Relaxed structures from a DFT study of interstitial Co in LiTaO3 (R3c)

They can include metastable forms and reference structures, such as a clean host or a free molecule. Learned potentials proposed many of the starting structures, and made any amorphous part.

A periodic cell (CoLi16O48Ta16, charge +7), relaxed in HSE06 with forces of up to 0.16 eV/Å left:
81
Lattice="5.1374 -8.8982 0 -5.1374 -8.8982 0 -5.1374 -2.9661 -9.201" pbc="T T T"
Li -2.581 -7.427 -9.048
Ta -7.637 -10.35 -8.732
Ta -5.104 -6.013 -8.496
Ta -5.186 -14.954 -8.434
Ta -2.536 -10.289 -8.412
Li -7.634 -13.322 -7.726
O -4.022 -19.648 -7.555
O -6.598 -11.685 -7.548
O -7.108 -8.964 -7.475
O -4.184 -16.254 -7.403
O -1.615 -15.066 -7.386
O -6.757 -15.012 -7.359
O -4.419 -13.406 -7.422
O -1.952 -8.769 -7.407
O -4.144 -7.195 -7.372
O -4.44 -4.45 -7.414
Li -5.125 -17.95 -7.28
O -1.486 -11.48 -7.253
O -4.18 -10.445 -7.325
Li -5.149 -8.791 -6.923
Li -2.442 -13.318 -6.782
Ta -4.957 -11.925 -6.473
Ta -2.541 -16.27 -6.316
Ta 0.129 -11.987 -6.297
Li -7.65 -10.597 -6.256
Ta -2.578 -7.382 -6.086
O 0.197 -9.806 -5.422
O -0.947 -13.128 -5.178
O -3.484 -12.152 -5.219
O -6.233 -7.988 -5.165
O -3.615 -18.132 -5.149
O -3.128 -14.898 -5.133
O -3.665 -8.708 -5.11
O -3.198 -5.807 -5.094
O -1.001 -7.554 -4.992
O -3.516 -2.974 -4.971
O -6.249 -10.835 -4.93
O -6.092 -12.284 -4.818
Li -0.075 -14.848 -4.639
Li -2.884 -10.46 -4.477
Li 0.174 -6.033 -4.412
Ta -2.516 -13.343 -3.906
Co 2.395 -10.468 -3.936
Ta -5.123 -8.851 -3.77
Ta -2.725 -4.479 -3.774
Ta -0.132 -8.745 -3.696
O -1.771 -18.125 -2.86
O -1.532 -14.684 -2.886
O -4.151 -13.561 -2.886
Li -5.252 -11.934 -2.882
O -1.915 -11.8 -2.929
O -4.19 -10.289 -2.914
O 0.703 -7.31 -2.861
O -1.486 -5.591 -2.917
O 0.882 -13.538 -2.769
O 0.96 -10.169 -2.798
O -1.699 -9.135 -2.846
O -4.554 -7.407 -2.822
O -2.125 -2.822 -2.722
Li -2.565 -16.328 -2.356
Li -2.564 -7.344 -2.368
Li -0.005 -11.803 -2.251
Ta -2.613 -10.503 -1.57
Ta -0.114 -14.825 -1.534
Ta 0.096 -5.822 -1.546
Ta 2.573 -10.35 -1.244
O -0.965 -7.244 -0.737
O -3.165 -8.931 -0.617
O -3.512 -6.164 -0.65
O -1.014 -16.162 -0.494
O -0.69 -13.363 -0.476
O -3.558 -11.743 -0.476
O -0.997 -10.686 -0.516
O 1.649 -6.09 -0.493
O -0.677 -4.402 -0.51
O 1.545 -11.714 -0.449
O 1.868 -8.818 -0.386
Li -0.083 -8.944 -0.308
O -0.945 -1.6 -0.349
Li -2.609 -4.473 -0.2
Li -5.042 -8.844 -0.018

A periodic cell (CoLi16O48Ta16, charge +6, net moment 3 μB), relaxed in HSE06 with forces of up to 0.16 eV/Å left:
81
Lattice="5.1374 -8.8982 0 -5.1374 -8.8982 0 -5.1374 -2.9661 -9.201" pbc="T T T"
Li -7.682 -16.308 -9.174
Li -5.221 -11.886 -9.19
Ta -7.712 -10.372 -8.702
Ta -5.031 -5.929 -8.463
Ta -5.17 -14.911 -8.422
Ta -2.66 -10.297 -8.445
O -4.13 -19.522 -7.499
O -6.719 -11.573 -7.471
O -7.151 -8.859 -7.487
O -4.179 -16.166 -7.365
O -6.794 -15.073 -7.417
O -1.597 -14.982 -7.445
O -4.59 -13.314 -7.408
O -1.597 -11.659 -7.431
O -4.23 -10.544 -7.374
O -1.934 -8.86 -7.416
O -4.134 -7.248 -7.423
O -4.417 -4.42 -7.396
Li -5.145 -17.851 -7.113
Li -7.612 -13.331 -7.123
Li -5.196 -8.862 -7.054
Li -2.644 -13.308 -6.805
Ta -2.459 -16.186 -6.305
Ta -0.099 -11.871 -6.339
Li -7.634 -10.325 -6.258
Ta -5.159 -11.917 -6.218
Ta -2.565 -7.443 -6.167
O -3.177 -14.793 -5.185
O -6.332 -13.093 -5.194
O -0.991 -13.087 -5.165
O -3.584 -12.085 -5.152
O -0.318 -10.3 -5.177
O -3.595 -8.777 -5.158
O -6.138 -7.703 -5.148
O -0.917 -7.654 -5.117
O -3.265 -5.936 -5.109
O -3.307 -17.908 -4.971
O -6.094 -10.402 -5
O -3.333 -2.909 -5.016
Li -5.072 -14.82 -4.609
Li -0.094 -14.815 -4.56
Li -2.577 -10.459 -4.561
Co 2.646 -10.453 -3.984
Ta -2.579 -13.348 -3.875
Ta -5.038 -8.891 -3.865
Ta -0.067 -8.817 -3.809
Ta -2.622 -4.653 -3.841
O -1.693 -18.135 -2.853
O -1.57 -14.642 -2.884
O -4.223 -13.566 -2.891
O 0.902 -13.539 -2.869
O -1.943 -11.801 -2.905
O 1.153 -10.254 -2.872
O -4.13 -10.211 -2.858
O 0.698 -7.373 -2.869
O -1.975 -2.84 -2.879
O -1.596 -9.138 -2.842
O -4.574 -7.398 -2.848
O -1.562 -5.78 -2.835
Li -2.551 -16.314 -2.356
Li -5.112 -11.845 -2.352
Li -0.003 -11.891 -2.329
Li -2.61 -7.452 -2.321
Ta -0.093 -14.829 -1.554
Ta -2.53 -10.46 -1.558
Ta 0.046 -5.873 -1.556
Ta 2.557 -10.368 -1.265
O -1.064 -16.139 -0.562
O -3.187 -8.865 -0.647
O -0.967 -7.232 -0.615
O -3.519 -6.13 -0.646
O -0.607 -4.378 -0.554
O -0.647 -13.317 -0.52
O -3.546 -11.715 -0.534
O 1.599 -11.744 -0.451
O -0.927 -10.632 -0.54
O 1.636 -6.105 -0.515
O -0.899 -1.641 -0.468
O 1.855 -8.859 -0.446
Li -5.105 -8.834 -0.138
Li -2.543 -4.504 -0.074

A periodic cell (CoLi16O48Ta16, charge +5, net moment 2 μB), relaxed in HSE06 with forces of up to 0.31 eV/Å left:
81
Lattice="5.1374 -8.8982 0 -5.1374 -8.8982 0 -5.1374 -2.9661 -9.201" pbc="T T T"
Li -10.207 -11.785 -9.195
Li -5.189 -11.813 -9.193
Co -2.532 -13.299 -8.573
Ta -5.206 -14.839 -8.497
Ta -7.705 -10.341 -8.453
Ta -2.609 -10.221 -8.533
Ta -5.017 -5.937 -8.532
O -1.78 -14.684 -7.62
O -4.199 -13.29 -7.599
O -1.774 -11.942 -7.635
O -4.229 -19.518 -7.512
O -4.123 -16.069 -7.503
O -6.775 -14.979 -7.492
O -6.644 -11.638 -7.502
O -4.166 -10.558 -7.496
O -7.106 -8.766 -7.512
O -1.912 -8.817 -7.51
O -4.146 -7.222 -7.497
O -4.549 -4.384 -7.512
Li -5.115 -17.812 -6.94
Li -7.672 -13.263 -6.922
Li -5.196 -8.851 -6.917
Li -2.603 -13.32 -6.306
Ta -5.107 -11.786 -6.153
Ta -2.565 -7.377 -6.197
Ta -2.631 -16.289 -6.139
Ta 0.041 -11.877 -6.134
O -6.132 -13.141 -5.263
O -0.652 -10.307 -5.282
O -6.062 -7.576 -5.275
O -3.588 -17.591 -5.218
O -1.025 -13.119 -5.159
O -5.741 -10.293 -5.219
O -3.549 -8.689 -5.21
O -0.932 -7.572 -5.215
O -3.211 -5.859 -5.216
O -3.497 -3.157 -5.212
O -3.17 -14.756 -5.137
O -3.511 -12.066 -5.142
Li -7.689 -10.349 -5.148
Li -5.102 -14.752 -4.608
Li -0.05 -14.782 -4.612
Li -2.553 -10.394 -4.616
Ta -5.058 -8.815 -3.944
Ta -0.076 -8.813 -3.943
Ta -2.572 -4.499 -3.935
Ta -2.572 -13.307 -3.76
O -1.672 -17.86 -2.97
O 0.924 -10.245 -2.958
O -1.841 -2.903 -2.952
O 0.998 -13.51 -2.884
O -4.175 -10.116 -2.881
O -1.667 -9.073 -2.928
O 0.604 -7.389 -2.891
O -4.491 -7.303 -2.925
O -1.552 -5.747 -2.92
O -1.531 -14.587 -2.834
O -4.206 -13.559 -2.844
O -1.966 -11.764 -2.849
Li -2.592 -16.151 -2.429
Li -5.036 -11.856 -2.443
Li -0.086 -11.903 -2.401
Li -2.575 -7.377 -2.243
Ta 2.564 -10.324 -2.057
Ta 0.055 -14.845 -1.579
Ta -2.543 -10.264 -1.591
Ta -0.085 -5.914 -1.588
O -0.985 -16.097 -0.564
O -0.52 -13.208 -0.626
O -3.641 -11.615 -0.632
O -0.95 -10.546 -0.566
O -3.192 -8.79 -0.596
O -1.018 -7.219 -0.59
O 1.637 -6.184 -0.639
O -3.474 -6.123 -0.593
O -0.646 -4.382 -0.568
O 1.734 -11.497 -0.485
O 4.026 -10.489 -0.506
O 1.969 -9.009 -0.506
Li -2.536 -13.305 -0.223
Li -2.575 -4.477 -0.001

A periodic cell (CoLi16O48Ta16, charge +4, net moment 1 μB), relaxed in HSE06 with forces of up to 0.21 eV/Å left:
81
Lattice="5.1374 -8.8982 0 -5.1374 -8.8982 0 -5.1374 -2.9661 -9.201" pbc="T T T"
Li -7.673 -16.277 -9.189
Li -2.623 -16.307 -9.193
Li -5.12 -11.908 -9.189
Ta -7.641 -10.347 -8.534
Ta -2.643 -10.336 -8.534
Ta -5.148 -6.022 -8.545
Ta -5.14 -14.831 -8.369
O -1.627 -11.764 -7.559
O -4.404 -4.431 -7.563
O -4.239 -19.407 -7.549
O -1.577 -15.033 -7.488
O -6.744 -11.648 -7.486
O -4.23 -10.604 -7.522
O -1.954 -8.909 -7.494
O -7.065 -8.833 -7.522
O -4.117 -7.26 -7.524
O -4.104 -16.119 -7.446
O -6.771 -15.083 -7.449
O -4.539 -13.289 -7.446
Li -5.154 -17.694 -6.967
Li -7.607 -13.394 -6.956
Li -2.654 -13.414 -6.977
Li -5.135 -8.902 -6.846
Ta -0.001 -11.885 -6.621
Ta -2.518 -16.364 -6.177
Ta -5.135 -11.803 -6.171
Ta -2.633 -7.441 -6.175
O -3.559 -17.614 -5.173
O -3.12 -14.738 -5.227
O -6.233 -13.127 -5.221
O -3.531 -12.067 -5.161
O -5.775 -10.309 -5.201
O -3.593 -8.743 -5.199
O -0.933 -7.73 -5.221
O -6.049 -7.632 -5.194
O -3.194 -5.905 -5.181
O -0.863 -13.052 -5.113
O -0.601 -10.535 -5.089
O -3.691 -3.115 -5.095
Li -5.148 -14.829 -4.768
Li -2.623 -10.365 -4.587
Li -7.672 -10.349 -4.578
Li -5.122 -5.971 -4.594
Co -0.011 -11.854 -3.987
Ta -2.634 -13.405 -3.905
Ta -5.141 -8.896 -3.858
Ta -0.013 -8.82 -3.887
Ta -2.508 -4.473 -3.887
O 0.8 -13.305 -2.998
O -1.628 -11.841 -3.008
O 0.855 -10.435 -2.988
O -1.651 -18.055 -2.908
O -1.586 -14.634 -2.895
O -4.213 -13.54 -2.895
O -4.081 -10.196 -2.909
O -1.611 -9.11 -2.897
O 0.659 -7.375 -2.895
O -4.535 -7.328 -2.914
O -1.587 -5.776 -2.894
O -1.945 -2.944 -2.904
Li -2.538 -16.356 -2.309
Li -5.116 -11.816 -2.328
Li -2.623 -7.417 -2.313
Li 0.009 -11.861 -1.727
Ta -0.048 -14.819 -1.565
Ta -2.535 -10.351 -1.561
Ta 2.573 -10.427 -1.565
Ta -0.004 -5.935 -1.592
O -3.563 -11.704 -0.673
O 1.926 -8.856 -0.67
O -3.504 -6.139 -0.659
O -1.021 -16.125 -0.624
O -3.182 -8.857 -0.617
O -0.991 -7.247 -0.609
O 1.624 -6.127 -0.603
O -0.653 -4.421 -0.613
O -0.943 -1.716 -0.617
O -0.604 -13.299 -0.549
O 1.552 -11.672 -0.545
O -0.944 -10.615 -0.543
Li -5.143 -8.899 -0.484

A periodic cell (CoLi16O48Ta16, charge +3), relaxed in HSE06:
81
Lattice="5.1374 -8.8982 0 -5.1374 -8.8982 0 -5.1374 -2.9661 -9.201" pbc="T T T"
Li -7.681 -16.285 -9.185
Li -2.61 -16.31 -9.188
Li -5.124 -11.901 -9.185
Ta -7.651 -10.357 -8.536
Ta -2.627 -10.344 -8.532
Ta -5.15 -6.002 -8.538
Ta -5.141 -14.831 -8.374
O -4.235 -19.421 -7.561
O -1.614 -11.747 -7.558
O -4.432 -4.421 -7.562
O -4.114 -16.126 -7.455
O -6.776 -15.07 -7.46
O -1.592 -15.037 -7.501
O -4.527 -13.291 -7.462
O -6.733 -11.654 -7.498
O -4.223 -10.606 -7.527
O -1.955 -8.895 -7.507
O -7.073 -8.837 -7.53
O -4.12 -7.252 -7.526
Li -5.146 -17.706 -6.935
Li -7.631 -13.389 -6.928
Li -2.642 -13.398 -6.939
Li -5.139 -8.901 -6.855
Ta 0.001 -11.868 -6.553
Ta -2.528 -16.35 -6.176
Ta -5.138 -11.817 -6.172
Ta -2.62 -7.439 -6.175
O -3.56 -17.612 -5.185
O -3.123 -14.742 -5.23
O -6.218 -13.135 -5.227
O -3.526 -12.072 -5.178
O -5.775 -10.313 -5.21
O -3.591 -8.743 -5.208
O -0.934 -7.717 -5.226
O -6.048 -7.634 -5.205
O -3.197 -5.905 -5.191
O -0.882 -13.068 -5.116
O -0.607 -10.497 -5.114
O -3.653 -3.122 -5.117
Li -5.139 -14.831 -4.706
Li -7.682 -10.357 -4.591
Li -2.605 -10.378 -4.596
Li -5.124 -5.963 -4.599
Co -0.002 -11.861 -3.975
Ta -2.606 -13.384 -3.895
Ta -5.142 -8.898 -3.86
Ta -0.018 -8.852 -3.892
Ta -2.528 -4.462 -3.891
O 0.814 -13.358 -2.982
O -1.703 -11.819 -2.982
O 0.887 -10.41 -2.977
O -1.655 -18.05 -2.921
O -1.586 -14.641 -2.894
O -4.205 -13.544 -2.905
O -4.092 -10.201 -2.918
O -1.615 -9.101 -2.896
O 0.649 -7.381 -2.911
O -4.53 -7.334 -2.925
O -1.586 -5.768 -2.905
O -1.938 -2.944 -2.904
Li -2.544 -16.349 -2.307
Li -5.124 -11.824 -2.314
Li -2.615 -7.42 -2.307
Li 0 -11.862 -1.742
Ta -0.035 -14.818 -1.573
Ta -2.541 -10.368 -1.575
Ta 2.565 -10.419 -1.573
Ta -0.002 -5.936 -1.606
O -3.568 -11.701 -0.666
O 1.926 -8.856 -0.669
O -3.499 -6.139 -0.663
O -1.017 -16.126 -0.628
O -0.607 -13.302 -0.556
O 1.551 -11.675 -0.555
O -0.943 -10.617 -0.553
O -3.177 -8.857 -0.627
O -0.992 -7.242 -0.615
O 1.624 -6.135 -0.613
O -0.64 -4.42 -0.619
O -0.946 -1.716 -0.624
Li -5.137 -8.901 -0.351

A periodic cell (CoLi16O48Ta16, charge +1, net moment 2 μB), relaxed in HSE06:
81
Lattice="5.1374 -8.8982 0 -5.1374 -8.8982 0 -5.1374 -2.9661 -9.201" pbc="T T T"
Li -2.58 -16.313 -9.188
Li -5.134 -11.877 -9.183
Li -2.561 -7.411 -9.186
Ta -7.669 -10.375 -8.513
Ta -2.603 -10.352 -8.512
Ta -5.155 -5.977 -8.515
Ta -5.142 -14.833 -8.384
O -4.209 -19.468 -7.567
O -1.59 -11.705 -7.562
O -4.481 -4.419 -7.567
O -4.142 -16.154 -7.473
O -1.632 -15.062 -7.523
O -6.787 -15.031 -7.478
O -4.491 -13.3 -7.482
O -6.693 -11.675 -7.518
O -4.211 -10.595 -7.522
O -7.073 -8.851 -7.525
O -1.957 -8.85 -7.526
O -4.135 -7.245 -7.519
Li -2.573 -13.368 -6.895
Li -7.695 -13.341 -6.891
Li -5.139 -8.901 -6.863
Li -0.018 -8.891 -6.896
Ta -0.001 -11.87 -6.396
Ta -2.557 -16.338 -6.171
Ta -5.129 -11.848 -6.169
Ta -2.596 -7.419 -6.171
O -1.005 -13.197 -5.263
O -0.652 -10.321 -5.268
O -3.479 -3.169 -5.265
O -3.563 -17.635 -5.203
O -3.191 -14.791 -5.221
O -6.14 -13.167 -5.214
O -3.5 -12.063 -5.2
O -5.761 -10.327 -5.212
O -3.584 -8.725 -5.209
O -6.066 -7.638 -5.207
O -0.943 -7.63 -5.215
O -3.215 -5.89 -5.207
Li -5.136 -14.831 -4.608
Li -7.674 -10.372 -4.601
Li -2.594 -10.358 -4.606
Li -5.143 -5.962 -4.609
Co 0.002 -11.855 -3.978
Ta -2.564 -13.372 -3.911
Ta -5.142 -8.9 -3.86
Ta -0.029 -8.895 -3.913
Ta -2.558 -4.432 -3.91
O -1.643 -18.02 -2.913
O -1.559 -14.648 -2.914
O -4.193 -13.566 -2.929
O 0.901 -13.502 -2.915
O -1.87 -11.825 -2.915
O 0.968 -10.257 -2.914
O -4.123 -10.207 -2.91
O -1.635 -9.124 -2.919
O -4.51 -7.36 -2.916
O 0.621 -7.378 -2.934
O -1.573 -5.744 -2.925
O -1.949 -2.917 -2.922
Li -5.137 -11.862 -2.302
Li -2.577 -7.416 -2.304
Li 2.568 -7.422 -2.301
Li -0.016 -11.872 -1.771
Ta -0.002 -14.828 -1.574
Ta -2.564 -10.389 -1.574
Ta 2.557 -10.39 -1.572
Ta -0.003 -5.938 -1.626
O -1.011 -16.128 -0.625
O -0.61 -13.302 -0.572
O -3.575 -11.704 -0.638
O 1.55 -11.676 -0.572
O -0.942 -10.616 -0.571
O -3.184 -8.857 -0.628
O 1.927 -8.847 -0.642
O -1.002 -7.239 -0.632
O -3.492 -6.141 -0.636
O 1.628 -6.146 -0.631
O -0.629 -4.409 -0.637
O -0.945 -1.709 -0.622
Li -5.138 -8.9 -0.149

A periodic cell (CoLi16O48Ta16, charge +2, net moment 1 μB), relaxed in HSE06 with forces of up to 0.11 eV/Å left:
81
Lattice="5.1374 -8.8982 0 -5.1374 -8.8982 0 -5.1374 -2.9661 -9.201" pbc="T T T"
Li -7.692 -16.297 -9.178
Li -2.589 -16.309 -9.194
Li -5.125 -11.898 -9.187
Ta -7.648 -10.369 -8.527
Ta -2.616 -10.347 -8.527
Ta -5.15 -5.974 -8.523
Ta -5.143 -14.839 -8.377
O -4.212 -19.452 -7.576
O -1.614 -11.736 -7.557
O -4.472 -4.4 -7.571
O -4.129 -16.144 -7.458
O -6.789 -15.049 -7.476
O -1.613 -15.046 -7.516
O -4.512 -13.299 -7.473
O -6.715 -11.673 -7.505
O -4.218 -10.605 -7.527
O -1.966 -8.869 -7.517
O -7.063 -8.846 -7.525
O -4.13 -7.237 -7.523
Li -7.677 -13.368 -6.906
Li -2.617 -13.384 -6.924
Li -5.127 -8.902 -6.861
Li -0.023 -8.867 -6.9
Ta -0.016 -11.833 -6.474
Ta -2.533 -16.348 -6.179
Ta -5.136 -11.838 -6.171
Ta -2.608 -7.423 -6.174
O -0.634 -10.325 -5.282
O -3.551 -17.613 -5.189
O -3.139 -14.758 -5.229
O -6.188 -13.148 -5.222
O -0.925 -13.096 -5.155
O -3.514 -12.073 -5.191
O -5.769 -10.322 -5.216
O -3.588 -8.729 -5.211
O -6.053 -7.632 -5.204
O -0.941 -7.632 -5.214
O -3.214 -5.887 -5.207
O -3.613 -3.139 -5.151
Li -5.137 -14.824 -4.652
Li -7.684 -10.369 -4.591
Li -2.591 -10.362 -4.629
Li -5.132 -5.956 -4.597
Ta -2.591 -13.386 -3.902
Co -0.023 -11.843 -3.945
Ta -5.143 -8.908 -3.862
Ta -0.028 -8.858 -3.918
Ta -2.546 -4.461 -3.889
O -1.763 -11.816 -2.959
O 0.905 -10.342 -2.955
O -1.659 -18.044 -2.927
O -1.571 -14.642 -2.896
O -4.198 -13.545 -2.914
O 0.901 -13.503 -2.902
O -4.106 -10.214 -2.92
O -1.627 -9.111 -2.921
O -4.525 -7.37 -2.906
O 0.64 -7.376 -2.929
O -1.568 -5.765 -2.917
O -1.953 -2.935 -2.912
Li -2.555 -16.339 -2.308
Li -5.14 -11.842 -2.3
Li -2.595 -7.426 -2.308
Li 0.007 -11.893 -1.747
Ta -0.01 -14.835 -1.566
Ta -2.546 -10.382 -1.582
Ta 2.553 -10.403 -1.579
Ta 0 -5.934 -1.611
O -3.572 -11.698 -0.655
O 1.918 -8.851 -0.663
O -1.013 -16.146 -0.616
O -0.608 -13.316 -0.555
O 1.55 -11.678 -0.564
O -0.941 -10.624 -0.565
O -3.164 -8.859 -0.635
O -0.983 -7.245 -0.621
O -3.489 -6.152 -0.636
O 1.632 -6.139 -0.625
O -0.631 -4.414 -0.629
O -0.953 -1.713 -0.632
Li -5.127 -8.911 -0.252

A periodic cell (CoLi16O48Ta16, charge +2, net moment 3 μB), relaxed in HSE06 with forces of up to 0.17 eV/Å left:
81
Lattice="5.1374 -8.8982 0 -5.1374 -8.8982 0 -5.1374 -2.9661 -9.201" pbc="T T T"
Li -7.684 -16.289 -9.181
Li -2.6 -16.308 -9.198
Li -5.123 -11.9 -9.188
Ta -7.656 -10.373 -8.529
Ta -2.616 -10.338 -8.528
Ta -5.16 -5.988 -8.527
Ta -5.141 -14.837 -8.363
O -4.219 -19.458 -7.578
O -1.603 -11.719 -7.57
O -4.466 -4.416 -7.579
O -4.135 -16.149 -7.455
O -6.792 -15.042 -7.468
O -1.621 -15.048 -7.515
O -4.499 -13.297 -7.467
O -6.709 -11.67 -7.509
O -4.214 -10.6 -7.526
O -1.955 -8.867 -7.512
O -7.073 -8.848 -7.527
O -4.135 -7.245 -7.52
Li -7.673 -13.361 -6.906
Li -2.604 -13.379 -6.917
Li -5.138 -8.907 -6.862
Li -0.019 -8.884 -6.887
Ta -0.01 -11.87 -6.481
Ta -2.534 -16.353 -6.18
Ta -5.131 -11.827 -6.175
Ta -2.618 -7.429 -6.177
O -3.553 -17.62 -5.187
O -3.167 -14.774 -5.226
O -6.164 -13.161 -5.217
O -0.98 -13.115 -5.217
O -3.518 -12.062 -5.184
O -0.594 -10.378 -5.229
O -5.768 -10.319 -5.216
O -3.586 -8.735 -5.209
O -6.053 -7.633 -5.208
O -0.939 -7.647 -5.216
O -3.21 -5.902 -5.196
O -3.559 -3.183 -5.215
Li -5.144 -14.833 -4.653
Li -7.681 -10.377 -4.607
Li -2.582 -10.366 -4.628
Li -5.143 -5.95 -4.619
Ta -2.603 -13.394 -3.911
Co 0.01 -11.842 -3.908
Ta -5.143 -8.903 -3.862
Ta -0.021 -8.839 -3.909
Ta -2.527 -4.455 -3.906
O -1.651 -18.036 -2.917
O -1.566 -14.64 -2.911
O -4.213 -13.551 -2.918
O 0.886 -13.461 -2.926
O -1.817 -11.839 -2.924
O 0.926 -10.292 -2.919
O -4.113 -10.203 -2.909
O -1.62 -9.123 -2.92
O -4.521 -7.357 -2.913
O 0.647 -7.36 -2.927
O -1.57 -5.768 -2.919
O -1.96 -2.926 -2.922
Li -2.551 -16.334 -2.309
Li -5.141 -11.839 -2.307
Li -2.597 -7.434 -2.311
Li -0.002 -11.876 -1.704
Ta -0.008 -14.822 -1.575
Ta -2.551 -10.396 -1.577
Ta 2.553 -10.397 -1.572
Ta -0.003 -5.93 -1.606
O 1.927 -8.842 -0.654
O -1.013 -16.128 -0.627
O -0.601 -13.307 -0.554
O -3.58 -11.701 -0.647
O 1.549 -11.67 -0.555
O -0.948 -10.624 -0.554
O -3.173 -8.856 -0.636
O -0.987 -7.244 -0.622
O -3.49 -6.146 -0.648
O 1.631 -6.127 -0.62
O -0.644 -4.408 -0.633
O -0.947 -1.708 -0.627
Li -5.13 -8.9 -0.272

A periodic cell (CoLi16O48Ta16, charge +7, net moment 4 μB), relaxed in HSE06 with forces of up to 0.12 eV/Å left:
81
Lattice="5.1374 -8.8982 0 -5.1374 -8.8982 0 -5.1374 -2.9661 -9.201" pbc="T T T"
Li -2.566 -7.432 -9.146
Ta -7.533 -10.369 -8.796
Ta -5.206 -14.917 -8.454
Ta -5.071 -5.93 -8.488
Ta -2.627 -10.302 -8.395
O -4.076 -19.677 -7.558
O -4.488 -13.346 -7.452
O -6.67 -11.63 -7.513
O -7.221 -8.948 -7.51
O -4.211 -16.198 -7.378
O -6.793 -15.03 -7.417
O -1.609 -15.047 -7.41
O -1.998 -8.788 -7.416
O -4.169 -7.194 -7.391
O -4.447 -4.327 -7.413
O -1.574 -11.589 -7.308
O -4.223 -10.517 -7.346
Li -7.64 -13.313 -7.079
Li -5.198 -8.834 -7.007
Li -0.149 -8.864 -6.943
Li -2.567 -13.323 -6.827
Ta -2.561 -16.233 -6.311
Ta -5.079 -12.004 -6.295
Li -7.684 -10.541 -6.287
Ta -0.069 -11.933 -6.183
Ta -2.625 -7.372 -6.143
O -0.332 -10.109 -5.37
O -3.521 -12.113 -5.176
O -6.168 -7.958 -5.242
O -3.146 -14.853 -5.147
O -0.963 -13.156 -5.11
O -6.192 -13.038 -5.138
O -3.604 -8.717 -5.103
O -0.966 -7.538 -5.101
O -3.25 -5.814 -5.145
O -3.49 -17.932 -5.048
O -6.186 -10.408 -4.999
O -3.438 -2.863 -4.994
Li -5.12 -14.728 -4.625
Li -2.703 -10.434 -4.566
Li -0.031 -14.803 -4.474
Co 2.445 -10.399 -4.001
Ta -2.57 -13.354 -3.85
Ta -5.069 -8.88 -3.823
Ta -0.101 -8.714 -3.848
Ta -2.618 -4.521 -3.834
O -1.772 -18.105 -2.891
O -1.572 -14.657 -2.854
O -4.218 -13.517 -2.882
O -1.937 -11.815 -2.895
O -4.161 -10.241 -2.874
O 1.076 -10.208 -2.878
O -1.616 -9.146 -2.877
O -4.599 -7.381 -2.865
O 0.687 -7.314 -2.886
O -2.025 -2.797 -2.854
O 0.914 -13.556 -2.84
O -1.56 -5.682 -2.827
Li -5.175 -11.834 -2.466
Li -2.619 -7.376 -2.449
Li -2.581 -16.317 -2.329
Li -0.005 -11.891 -2.309
Ta -2.544 -10.45 -1.567
Ta 0.093 -5.824 -1.584
Ta -0.083 -14.834 -1.526
Ta 2.567 -10.371 -1.27
O -0.876 -7.284 -0.684
O -3.489 -6.176 -0.664
O -0.924 -10.643 -0.562
O -3.189 -8.872 -0.639
O -1.033 -16.124 -0.499
O -0.665 -13.32 -0.517
O -3.555 -11.692 -0.51
O 1.586 -11.736 -0.464
O 1.634 -6.101 -0.511
O -0.62 -4.367 -0.528
O 1.892 -8.839 -0.447
O -0.913 -1.613 -0.439
Li -2.581 -4.498 -0.194
Li -0.003 -8.967 -0.083
Li -5.086 -8.83 -0.091

A periodic cell (CoLi16O48Ta16, charge +7), relaxed in DD-RSH-CAM with forces of up to 0.11 eV/Å left:
81
Lattice="5.1374 -8.8982 0 -5.1374 -8.8982 0 -5.1374 -2.9661 -9.201" pbc="T T T"
Li -2.575 -7.425 -9.06
Ta -7.642 -10.355 -8.73
Ta -5.098 -6.014 -8.491
Ta -5.185 -14.946 -8.44
Ta -2.535 -10.291 -8.414
Li -7.647 -13.328 -7.668
O -4.016 -19.662 -7.554
O -6.597 -11.675 -7.549
O -7.133 -8.962 -7.484
O -4.176 -16.233 -7.403
O -1.601 -15.081 -7.381
O -6.756 -15.029 -7.372
O -4.444 -13.394 -7.433
O -1.962 -8.776 -7.402
O -4.131 -7.184 -7.375
O -4.455 -4.451 -7.404
Li -5.12 -17.931 -7.258
O -1.473 -11.474 -7.269
O -4.169 -10.461 -7.319
Li -5.129 -8.78 -6.897
Li -2.433 -13.308 -6.784
Ta -4.965 -11.924 -6.476
Ta -2.537 -16.27 -6.32
Ta 0.129 -11.982 -6.296
Li -7.641 -10.599 -6.258
Ta -2.568 -7.381 -6.092
O 0.228 -9.793 -5.418
O -3.596 -18.139 -5.155
O -0.957 -13.097 -5.174
O -3.501 -12.168 -5.223
O -6.248 -8.025 -5.173
O -3.117 -14.907 -5.128
O -3.681 -8.685 -5.114
O -3.161 -5.799 -5.097
O -1.008 -7.577 -4.988
O -3.519 -2.981 -4.97
O -6.258 -10.859 -4.946
O -6.104 -12.292 -4.83
Li -0.047 -14.768 -4.574
Li -2.923 -10.468 -4.475
Li 0.186 -6.073 -4.394
Ta -2.533 -13.344 -3.907
Co 2.4 -10.477 -3.945
Ta -5.119 -8.831 -3.769
Ta -2.712 -4.484 -3.766
Ta -0.134 -8.76 -3.692
O -1.761 -18.143 -2.878
O -1.522 -14.666 -2.893
O -4.152 -13.582 -2.889
Li -5.242 -11.925 -2.89
O -1.959 -11.801 -2.928
O -4.188 -10.266 -2.923
O 0.684 -7.313 -2.87
O -1.484 -5.586 -2.899
O 0.89 -13.561 -2.782
O 0.977 -10.156 -2.809
O -1.684 -9.144 -2.831
O -4.561 -7.392 -2.822
O -2.143 -2.821 -2.732
Li -2.569 -16.322 -2.42
Li -2.585 -7.361 -2.378
Li -0.015 -11.8 -2.248
Ta -2.616 -10.499 -1.567
Ta -0.116 -14.825 -1.531
Ta 0.091 -5.825 -1.537
Ta 2.577 -10.348 -1.246
O -0.97 -7.235 -0.729
O -3.16 -8.928 -0.622
O -3.526 -6.174 -0.643
O -1.021 -16.144 -0.497
O -0.671 -13.357 -0.481
O -3.571 -11.721 -0.475
O 1.546 -11.702 -0.452
O -1 -10.702 -0.531
O 1.64 -6.103 -0.489
O -0.656 -4.404 -0.503
O 1.885 -8.827 -0.381
Li -0.084 -8.944 -0.308
O -0.956 -1.615 -0.345
Li -2.616 -4.476 -0.21
Li -5.031 -8.852 -0.009
